First-principles data

PtPdNa4Te4 (#26)
functional: hybrid DFT (HSE06)
calculated E_g: 1.15 eV

K7P3 (#11)
functional: HSE06 with spin-orbit coupling
calculated E_g: 0.00 eV

Cd2Sb2O7 (#4)
functional: hybrid DFT (HSE06)
calculated E_g: 1.39 eV

ordered Mg0.25Zn0.75S (#5)
functional: hybrid DFT (HSE06)
calculated E_g: 2.96 eV
lab value: Mg0.25Zn0.75S (alloy, P63mc): band gap 3.95 eV (film, 300 K, optical transmission)

SOCl2 (#14)
functional: HSE06+D3
calculated E_g: 5.12 eV

SnCs4Ge8 (#1)
functional: hybrid DFT (HSE06)
calculated E_g: 2.10 eV

ordered Na0.5Li0.5LuN4O12 (#1), start: r²SCAN
functional: GW (G0W0 from r2SCAN)
calculated E_g: 8.10 eV

SnNa2Te2S (#36)
functional: G0W0 with spin-orbit coupling
calculated E_g: 2.63 eV

Sc2SbS5 (#164)
functional: r2SCAN+rVV10
calculated E_g: 0.00 eV

Hg5W18O54 (Cm)
functional: hybrid DFT (HSE06)
calculated E_g: 0.73 eV

Fe3O4 (Imma)
functional: r2SCAN+U
calculated E_g: 0.61 eV

RbKBa5MgFe4W2O19 (P3m1)
functional: hybrid DFT (HSE06)
calculated E_g: 3.32 eV